- CrAgS2 (space group R3m): r2SCAN meta-GGA largest on-site spin moment 3.001 μB [experiment: ordered moment = 2.66 μB (for Cr, at 1.5 K, by neutron diffraction, on a powder)]